Experimentally, FeCr2S4 (Fd-3m) has a saturation moment per atom of 0.2686 μB (normal spinel, single crystal, 4.2 K, SQUID magnetometry). Calculations on spinel FeCr2S4 [Fd-3m] with revPBE yield a total magnetic moment per atom of 0.29 Bohr magnetons per atom.

Calculations on CrP4 [C2/c] with OFR2 yield a total magnetic moment per atom of 0.00 Bohr magnetons per atom.

With r2SCAN0, we obtain for CaCu5-type LaNi₅ [P6/mmm, hexagonal] a total magnetic moment per atom of 0.03 Bohr magnetons per atom.

With PBE+D3, we obtain for gillespite (BaFeSi₄O₁₀) (remark: D3 may have made this false; in its own antiferromagnetic order) a total magnetic moment per atom of 0.00 Bohr magnetons per atom.

Calculations on TiBr2 [P-3m1] with r2SCAN+U+rVV10 (remark: in its own antiferromagnetic order) yield a total magnetic moment per atom of 0.00 Bohr magnetons per atom.

With BEEF-vdW, we obtain for MoI₂ [Cmce, orthorhombic] a total magnetic moment per atom of 0.00 Bohr magnetons per atom.

Calculations on NaV₂O₄ [C2/c, monoclinic] with vdW-DF2 yield a total magnetic moment per atom of 0.43 Bohr magnetons per atom.

Calculations on Yb₂Ni₁₂P₇ [P6̄, hexagonal] with PBEsol yield a total magnetic moment per atom of 0.00 Bohr magnetons per atom.

Calculations on Ni₂Mo₃O₈ [P6₃mc, hexagonal] with optB88-vdW yield a total magnetic moment per atom of 0.31 Bohr magnetons per atom.

With RPBE, we obtain for L12 Mn₃Ir [Pm3̄m, cubic] a total magnetic moment per atom of 0.44 Bohr magnetons per atom.

Calculations on α-NiS [P6₃/mmc, hexagonal] with LDA yield a total magnetic moment per atom of 0.00 Bohr magnetons per atom.

With revTPSS, we obtain for orthorhombic FeSi₂ a total magnetic moment per atom of 0.00 Bohr magnetons per atom.